[r²SCAN+rVV10] LaOsGe3 [I4mm, no. 107]: volume per atom = 19.9 Å³/atom
[r²SCAN+rVV10] Ga4Sn [R-3m, no. 166]: total magnetic moment per atom = 0.00 μB/atom
[G₀W₀@PBEsol] Fe2CoIr [P4/mmm]: PBEsol+G0W0 quasiparticle lifetime of electrons 2 eV above the Fermi level = 2.1 fs, inelastic mean free path λ for electrons at 2 eV from one-shot GW with a PBEsol starting point = 1.2 nm, inelastic mean free path λ for electrons at 5 eV from one-shot GW with a PBEsol starting point = 1.2 nm, τh at 2 eV (G₀W₀, PBEsol starting point) = 4.7 fs, PBEsol+G₀W₀ inelastic mean free path (IMFP) of 2 eV holes = 0.8 nm, ratio of majority-spin to minority-spin electron inelastic mean free paths at 2 eV (G0W0 on PBEsol) = 16.4
[r²SCAN+rVV10] NiGa2S4 [P-3m1, no. 164]: maximum local moment m_max = 1.41 μB, Js = 0.00 T, min(E_non-FM) − EFM = -10 meV per magnetic atom
[HSE06+D3] B1 CaSe: calculated Eg^dir = 3.95 eV, density = 3.98 g/cm³ [measured: smallest direct gap 4.9 eV (at an unstated temperature), density 3.8 g/cm³]
[r2SCAN meta-GGA] Ca3Pb2Si3O11(01-11) slab [P3, no. 143] (remark: may be polar): surface energy σ = 0.91 J/m^2
[r2SCAN meta-GGA] CaLuB3O7 [Cmm2, no. 35]: shear modulus = 125 GPa, elastic modulus (E) = 310 GPa
[r²SCAN+U] MnTiGeO5 [P-1, no. 2]: maximum local moment m_max = 4.17 μB, Js = 0.00 T, min(E_non-FM) − EFM = -2 meV per magnetic atom
[r²SCAN+rVV10] CaMgSn2S4 [R3m, no. 160]: formation energy from the elements = -1.21 eV per atom
[r2SCAN meta-GGA] Fe3Co4Si [Im-3m, no. 229]: formation energy from the elements = -0.30 eV per atom
[r2SCAN meta-GGA] CaMg4SnBi2(10-11) slab [P6_3/mmc, no. 194] (remark: perhaps lowered by a distortion): surface energy σ = 0.55 J/m^2
[DFT (PBEsol)] ScGaO3 [Pna21]: density = 4.81 g/cm³, energy relative to the most stable decomposition products = 38 meV per atom
[r²SCAN+rVV10] MgHg2ZnTe4 [I-42m, no. 121], temperature: 300: κL along the highest-κ direction at 300 K (r2SCAN, BTE) = 1.22 W m⁻¹ K⁻¹, direction-averaged phonon thermal conductivity of the isotopically pure crystal at 300 K from the Boltzmann transport equation with r2SCAN = 1.06 W m⁻¹ K⁻¹, four-phonon scattering fraction for heat-carrying modes at 300 K from the Boltzmann transport equation with r2SCAN = 33.4 %, mean free path above which phonons carry half of the heat at 300 K (Boltzmann transport, r²SCAN) = 11.3 nm, lattice thermal conductivity along the a axis at 300 K from the Boltzmann transport equation with r2SCAN = 1.22 W m⁻¹ K⁻¹, b-axis κl at T = 300 K obtained by solving the BTE with the r²SCAN functional = 1.22 W m⁻¹ K⁻¹
[r2SCAN meta-GGA] Hf3CN [C2/m, no. 12]: total magnetic moment per atom = 0.00 μB/atom
[r2SCAN meta-GGA] sphene (CaTiSiO5) [C2/c, no. 15], (100) facet: ionisation energy = 6.90 eV
[HSE06 hybrid DFT] Ba2InPaS6 [P2_1/c, no. 14]: calculated electronic band gap = 2.67 eV
[r2SCAN meta-GGA] BaNi3Ge2 [P6_3/mmc, no. 194]: formation energy from the elements = -0.41 eV per atom
[r²SCAN+rVV10] Ag7CuI8 [F-43m, no. 216]: shear modulus = 5 GPa, elastic modulus (E) = 13 GPa
[r²SCAN+rVV10] Cu2SiTe3 [Cmc2_1, no. 36]: shear modulus = 29 GPa, elastic modulus (E) = 74 GPa
[r²SCAN+D4] Hf4C2NCl2 [P-3m1, no. 164]: formation energy from the elements = -1.63 eV per atom
[r2SCAN meta-GGA] ordered Cd0.5Zn0.5S [I-42d, no. 122]: electronic contribution to the dielectric constant from r2SCAN = 5.49
[G₀W₀@r²SCAN, with spin-orbit coupling where it matters, averaged at 300 K, over all directions] Ca2GeS4 [Pnma]: average effective mass of holes in one-shot GW = 1.86 m0
[r²SCAN+rVV10] LaTiSiO4N [Cc]: cohesive energy (E_coh) = 6.87 eV per atom
[Boltzmann equation in PET-MAD, on a structure that the potential relaxed and DFT didn't, with Y's mass set to 114.8] Y2Ge2O7 [Fd-3m], temperature: 300, mass of: Y, mass: 114.8: coherence fraction κC/κL at 300 K (MLIP, BTE, one element's mass changed) = 8.62 %, four-phonon scattering fraction for heat-carrying phonons at 300 K (BTE, MLIP, one element's mass changed) = 13.3 %, Λ50 at 300 K (phonon BTE, MLIP, mass of one element changed) = 50.1 nm, κ_lat(300 K) along the a axis from the BTE with MLIP force constants and mass substitution on one element = 7.70 W m⁻¹ K⁻¹, lattice thermal conductivity along the b axis at 300 K from the Boltzmann transport equation using a machine-learning potential with the atomic mass of one element changed = 7.70 W m⁻¹ K⁻¹, MLIP-based κph parallel to c at 300 K from the Peierls–Boltzmann equation, with one element assigned a different atomic mass = 7.70 W m⁻¹ K⁻¹